Simulation summary

LiPbF<sub>3</sub> in Pm-3m, #221, in the unit cell of LiBaF<sub>3</sub> by HSE06 => computed band gap E<sub>g</sub> 5.21 eV
HfTiO4 in I41/amd, on the lattice of HfSiO4 by r²SCAN => computed band gap E<sub>g</sub> 4.55 eV; vs lab value: HfTiO4 (orthorhombic, Pbcn): optical gap = 3.42 eV (film, annealed, indirect allowed transition, XPS Hf:Ti 0.38:0.62, optical absorption)
Ti<sub>3</sub>AlB in Pm-3m, #221, in the unit cell of Ti<sub>3</sub>AlC by PBEsol => computed band gap E<sub>g</sub> 0.00 eV
Pb<sub>2</sub>MgS<sub>2</sub>Se in P-3m1, #164, in the unit cell of Pb<sub>2</sub>CdS<sub>2</sub>Se by PBE0 => computed band gap E<sub>g</sub> 1.70 eV
InGaN<sub>2</sub> in P-4m2, #115 by GW (G₀W₀@PBE) => computed band gap E<sub>g</sub> 0.90 eV; vs lab value: In0.5Ga0.5N (alloy, wurtzite, P63mc): band gap = 1.75 eV (film, 295 K, optical absorption)
SiC in P-6m2, #187 by GFN1-xTB (tight binding) => computed band gap E<sub>g</sub> 2.25 eV; vs lab value: SiC (6H, P63mc): band gap = 3.0 eV (298 K)
ZnSe, (001) biaxial strain, ε<sub>∥</sub> = +2.25%, ε<sub>⊥</sub> = 0 by PBE0@PBE => computed band gap E<sub>g</sub> 2.85 eV; vs lab value: unstrained ZnSe (F-43m): band gap = 2.67 eV (300 K, direct)
fcc La in Fm-3m, #225, +1% equibiaxial strain in (001) by r²SCAN => computed band gap E<sub>g</sub> 0.00 eV; vs lab value: unstrained La (Fm-3m): band gap = 0 eV (a metal, no gap)